Computed values

compound, symmetry, case, theory, remark, result, observed
ScIn3O6, R3, -, PBE0, -, "computed direct gap E_g,dir 4.268 eV", -
SnSiGe2, Pmm2, under 3 GPa pressure, DFT-PBE, -, lowest ω_opt(Γ) (< 0 if imaginary) 58.01 cm-1, -
Bi2SbTe3, P-3m1, -, DFT-PBEsol, -, density of states within about 0.2 eV of the Fermi energy 0.570 states/eV per atom; VRH shear modulus G 15.97 GPa; VRH-averaged elastic modulus E 43.31 GPa; c11 89.54 GPa; c12 44.81 GPa; c13 41.81 GPa, -
TaNbBi2, Imm2, -, DFT-r2SCAN, -, VRH shear modulus G 47.86 GPa; VRH-averaged elastic modulus E 126.7 GPa; VRH Poisson's ratio 0.324; polycrystalline longitudinal sound velocity 3.837 km s⁻¹; v_t (polycrystal) 1.959 km s⁻¹; Debye temperature (elastic) 229.7 K, -
HfMn, P-6m2, -, DFT-PBE, not the ground state, heat of formation 0.27 eV atom⁻¹, -
zincblende cadmium(II) telluride, F-43m, uniaxially strained by -3% along [111], DFT-PBE, -, lowest ω_opt(Γ) (< 0 if imaginary) 132.0 cm-1, -
moissanite-6H (carborundum), -, "initial symmetry P63mc, configuration 2", EDIP (force field), -, average volume per atom 10.4 A^3/atom, "volume 10.36 Å³/atom (6-layer polytype, diffraction)"
Mn2PBr, R3m, at 3 GPa, rev-vdW-DF2, -, volume change -7.484 %, -
Sr2MnFeO6, P4/mmm, "(100) biaxial strain, ε = +1.6%", HSEsol, -, computed band-gap energy 0.00 eV, -
FeCo2Pd, P4/mmm, in the FeCo2Ni lattice, DFT-PBEsol, -, "density of states within about 0.2 eV of the Fermi energy 0.940 states/eV per atom; mean carrier speed at the Fermi energy 3.241 10⁵ m/s; electron spin polarization in an energy window around E_F -38.08 %; largest atomic spin magnetic moment 2.557 μB; Drude ħω_p (rms average over x, y and z) 6.483 eV; basal-plane Drude plasma energy ħω_p 6.453 eV", -
HfGeO4 (hafnium germanate), I-4m2, -, DFT (LDA), -, a 3.781 Å; c-axis length 10.05 Å; density 7.281 g/cm^3; nearest-neighbor distance averaged over all atoms 1.912 Å, -
CuO, P42/mmc, -, DFT-PBE, -, density of states within about 0.2 eV of the Fermi energy 0.563 states/eV per atom; mean carrier speed at the Fermi energy 2.926 10⁵ m/s, -
NaInTe2, I4/mcm, under 2 GPa pressure, DFT-PBEsol, -, electron band mass 0.19 m_0, -
LaYLu2O6, R32, -, HSE06@PBE, -, computed band-gap energy 5.71 eV, -
Hg2Cd2SeSTe2, Pmm2, -, PET-OMAD-S (machine-learned potential), without LO-TO splitting, maximum zone-center phonon frequency (no LO-TO splitting) 266 cm-1, -
TiMoSeTe3, P3m1, uniaxially strained by -3% along [11-20], rev-vdW-DF2, doubtful, density of states within about 0.2 eV of the Fermi energy 0.329 states/eV per atom, -
Fe2Pt2PdNi3, Pmm2, uniaxially strained by -1.5% along [001], DFT-PBEsol, -, computed band-gap energy 0.00 eV, -
Pb2HfTiO6, I4mm, under 5 GPa pressure, DFT-r2SCAN, -, a 5.634 Å; c-axis length 8.134 Å; density 9.477 g/cm^3; nearest-neighbor distance averaged over all atoms 2.051 Å; smallest first-neighbour distance of oxygen 1.838 Å; maximum distance from O to its first-shell neighbors 2.108 Å, -
Sn2CdSeTe2, P3m1, -, DFT-PBE, -, lowest ω_opt(Γ) (< 0 if imaginary) 11.45 cm-1, -
TiTaC2, P2/m, -, LAK, doubtful: it includes the strain energy of another functional's geometry, heat of formation -0.87 eV atom⁻¹, -
NiPtS2, P-3m1, -, DFT-PBEsol, -, heat of formation -0.18 eV atom⁻¹, -
SiO2 (silicon(IV) oxide), P6222, "(0001) biaxial strain, ε = +1.2%", DFT-PBE, -, average volume per atom 14.2 A^3/atom, unstrained SiO2 (P6222): volume 13.23 Å³/atom (diffraction)
Cs2Ge2Cl3Br3, Cm, -, DFT (LDA), -, a 7.472 Å; lattice parameter b 7.462 Å; c-axis length 10.52 Å; density 4.286 g/cm^3; nearest-neighbor distance averaged over all atoms 2.762 Å; conventional-cell β 90.32 degrees, -
InGaTe3, Cm, -, HSE06@PBE, -, "computed direct gap E_g,dir 0.827 eV", -